{"formula": "La₆RhCo", "sg": "R3̄", "xc": "DFT-PBEsol", "remark": "without LO-TO splitting", "maximum zone-center phonon frequency (no LO-TO splitting) [cm^-1]": 141}
{"formula": "211 MAX phase V₂AlC", "case": "Cd_Al, 1 in 8", "xc": "SOGGA", "DOS within ~0.4 eV of EF [states/eV per atom]": 0.552}
{"formula": "WC-type RuB", "case": "Ni_Ru, 1 in 18", "xc": "DFT-HSE06", "remark": "doubtful: it includes the strain energy of another functional's geometry", "ΔE_sub [eV]": 1.64}
{"formula": "Hf2Fe3Pt", "sg": "P63/mmc", "case": "Au substituting for Fe, 1 in 18", "xc": "MACE-MPA-0 (machine-learned potential)", "ΔE_sub [eV]": 0.44}
{"formula": "NaO", "sg": "Immm", "xc": "HISS", "computed min. direct gap [eV]": 5.248}
{"formula": "ScNbO₄", "sg": "C2/c", "case": "(010) surface, 5.2 Å film", "xc": "DFT-PBEsol", "remark": "doubtful: the cells may differ in a second way, such as a distortion that only some of them made, so their differences needn't come from the stated change", "computed Eg [eV]": 3.60, "expt.": "ScNbO4 (P2/c): optical gap = 4.8 eV (from a fit with excitons, not a Tauc plot, at room temperature, by diffuse reflectance, on a powder)"}
{"formula": "CaAl2Si2-type BaMg₂As₂", "xc": "BLYP", "computed min. direct gap [eV]": 1.611}
{"formula": "Pd₄Si", "sg": "Fdd2", "xc": "DFT-r2SCAN", "formation energy from the elements [eV/atom]": -0.42}
{"formula": "RbNaHg₂Br₆", "sg": "R3̄", "case": "(112̄0) surface, 7.1 Å film", "xc": "DFT-HSE06", "remark": "doubtful: the cells may differ in a second way, such as a distortion that only some of them made, so their differences needn't come from the stated change", "E_vac − E_VBM [eV]": 7.40}
{"formula": "TaNb₆In", "sg": "Pm3̄", "case": "neutral Nᵢ, 32-atom cell", "xc": "DFT-HSE06", "DOS within ~0.4 eV of EF [states/eV per atom]": 0.651}
{"formula": "YPd2Ge2", "sg": "I4/mmm", "xc": "DFT-r2SCAN", "formation energy from the elements [eV/atom]": -0.85}
{"formula": "InAlPSb", "sg": "R3m", "case": "(112̄0) surface, 10.5 Å film", "xc": "DFT-HSE06", "computed min. direct gap [eV]": 1.417}
{"formula": "Y₂HfGa₂", "sg": "P4/mbm", "case": "(100) surface, 10.9 Å film", "xc": "DFT-r2SCAN", "surface energy γ [J m-2]": 1.72}
{"formula": "Zr5Ge3", "sg": "P63/mcm", "case": "Ta substituting for Zr (15-fold site), 5% Ta", "xc": "HSE03", "DOS within ~0.4 eV of EF [states/eV per atom]": 0.459}
{"formula": "HfTa₃Si₂", "sg": "Fmm2", "case": "(110) surface, 8.8 Å film", "xc": "AM05", "electron work function [eV]": 3.64}
{"formula": "SrV₂O₆", "sg": "C2/m", "case": "(110) surface, 6.7 Å film", "xc": "DFT-HSE06", "remark": "doubtful: the cells may differ in a second way, such as a distortion that only some of them made, so their differences needn't come from the stated change", "E_vac − E_VBM [eV]": 7.75}
{"formula": "Y4RuIr2", "sg": "R-3m", "case": "neutral H interstitial, 28-atom cell", "xc": "r²SCAN+D3(BJ)", "DOS within ~0.4 eV of EF [states/eV per atom]": 0.463}
{"formula": "La6RhSn2", "sg": "P-62m", "case": "(10-10) surface, 7.3 Å film", "xc": "DFT-HSE06", "DOS within ~0.2 eV of EF [states/eV per atom]": 0.824}
{"formula": "Cs₄IrS₂O₂", "sg": "P1̄", "xc": "DFT-r2SCAN", "compression modulus [GPa]": 21}
{"formula": "Sr6PtBi2", "sg": "P-62m", "case": "neutral Pt-on-Bi antisite, 27-atom cell", "xc": "DFT-r2SCAN", "mean outward NN displacement Δr around the defect [Å]": -0.142, "largest displacement of a host atom [Å]": 0.225}
{"formula": "orthorhombic LaGaO₃", "sg": "Pnma", "case": "Cu_Ga, 1 in 8", "xc": "PBE0", "remark": "doubtful", "computed largest gap near EF [eV]": 3.345, "expt.": "undoped LaGaO3 (orthorhombic perovskite, Pnma): band gap = 4.4 eV"}
{"formula": "ZrInAl₂", "sg": "I4̄m2", "xc": "DFT-r2SCAN", "DOS within ~0.4 eV of EF [states/eV per atom]": 0.332}
{"formula": "CaTaNbRu₃", "sg": "I4/mmm", "xc": "DFT-HSE06", "DOS within ~0.4 eV of EF [states/eV per atom]": 0.333, "Voigt–Reuss–Hill shear modulus [GPa]": 91.66, "VRH Young's modulus [GPa]": 229.2, "highest zone-center phonon frequency of the computed cell [cm^-1]": 269.4, "Poisson's ratio (Voigt–Reuss–Hill average)": 0.250, "longitudinal sound speed in the polycrystalline material [km s⁻¹]": 5.250}
{"formula": "SrPd₂Ga₃", "sg": "P6/mmm", "case": "neutral V_Ga, 36-atom cell", "xc": "DFT-r2SCAN", "mean outward NN displacement Δr around the defect [Å]": 0.006, "largest displacement of a host atom [Å]": 0.086}
{"formula": "Ag₂Cu₅", "sg": "I4/mmm", "case": "(100) surface, 5.5 Å film", "xc": "BLYP", "remark": "doubtful: it includes the strain energy of another functional's geometry", "surface energy γ [J m-2]": 0.99}
{"formula": "Ca3Hf2TaN6", "sg": "C2/m", "case": "(100) surface, 6.9 Å film", "xc": "PET-OMat-S (machine-learned potential)", "surface energy γ [J m-2]": 0.93}
{"formula": "TaNiGe", "sg": "Pnma", "case": "(001) surface, 14.2 Å film", "xc": "DFT-HSE06", "DOS within ~0.2 eV of EF [states/eV per atom]": 0.464}
{"formula": "NiSbAs", "sg": "Pmn21", "case": "neutral Sb-on-Ni antisite, 24-atom cell, from the pure elements", "xc": "DFT-r2SCAN", "formation energy E_f [eV]": 2.33}
{"formula": "Y₃Ir₂Pd", "sg": "Cmmm", "xc": "DFT-r2SCAN", "formation energy from the elements [eV/atom]": -0.92}
{"formula": "CuMnBr₆", "sg": "C2/m", "case": "Bi_Cu, 1 in 4", "xc": "SOGGA11", "remark": "doubtful: the cells may differ in a second way, such as a distortion that only some of them made, so their differences needn't come from the stated change", "DOS within ~0.4 eV of EF [states/eV per atom]": 0.578, "spin polarization around the Fermi energy [%]": 14.98}
{"formula": "LaScP", "sg": "I4/mmm", "xc": "DFT-PBEsol", "compression modulus [GPa]": 74}
{"formula": "Th3P4-type La₃Te₄", "case": "neutral Heᵢ, 28-atom cell", "xc": "HSE03", "DOS within ~0.4 eV of EF [states/eV per atom]": 0.626}